Calculated properties

NaAgS (Cmme) by TM (remark: doubtful: it relaxed to a cell whose proportions differ from the given one's by over 8%) => hole mass (harmonic mean over directions) 0.695 m_e
L10 VPt by vdW-DF2 => volume 15.4 Å³/atom; vs experiment: volume 14.08 Å³/atom (diffraction)
BeHf (Cmcm) by v2-sregTM => density of states within about 0.2 eV of the Fermi level 1.091 states/eV per atom, mean Fermi velocity 2.824 10⁵ m/s
BaSnHgO2Cl2 (Cm), on the lattice of SnPbHgO2Cl2 by PBEsol => lowest optical phonon at the zone centre (negative if imaginary) 64.74 cm⁻¹, mean electronic relative permittivity 4.856, long-wavelength refractive index (mean over directions) 2.204
Ta4Mo3 (I4/mmm) by PBEsol => density of states within about 0.2 eV of the Fermi level 0.791 states/eV per atom, shear modulus (Hill average) 72.57 GPa, Young's modulus (Hill average) 197.7 GPa, elastic constant C11 378.2 GPa, elastic constant C12 169.3 GPa, elastic constant C13 171.6 GPa
Ti2Li (I4/mmm), same cell size and shape as Ti2Ag by r2SCAN (remark: without LO-TO splitting) => highest zone-center phonon frequency 404 cm-1
vanadium(V) fluoride (P4/n) by HSE06+D3 (remark: without LO-TO splitting) => highest zone-center phonon frequency 828 cm-1
Al4P3As (Amm2) by optPBE-vdW => lowest optical phonon at the zone centre (negative if imaginary) 88.40 cm⁻¹
Ba2Ir2Zn (Immm) by HSE03 => density of states within about 0.2 eV of the Fermi level 0.617 states/eV per atom
BiSbSe2Te (P21/m), at 3 GPa by optB88-vdW => volume 29.3 Å³/atom
CsSrAs (P4/nmm) by BEEF-vdW => volume 43.2 Å³/atom
Mg3Pd2CuGa3 (P-62m) by PBEsol => lowest optical phonon at the zone centre (negative if imaginary) 99.42 cm⁻¹, resistivity from phonons at 300 K (in the basal plane) 14.78 μΩ cm, resistivity from phonons at 300 K (along c) 15.80 μΩ cm, electron-phonon coupling constant λ 0.450, electrons' mean free path at 300 K 9.217 nm
MgCd2HgTe4 (P3m1) by PBEsol (remark: doubtful: two programs disagree under PBEsol) => lattice thermal conductivity along the c axis at 300 K 1.825 W/(m K)
KAgSiF6 (P312), same cell size and shape as RbAgSiF6 by HSE06+BSE => binding energy of the lowest direct exciton 3.221 eV
Ba2Mg3Si (R-3m) by HSEsol => computed band gap 0.00 eV
mercury oxide (P3_221) by SevenNet-0+D3(BJ) (machine-learned potential) => lowest optical phonon at the zone centre (negative if imaginary) 40.45 cm⁻¹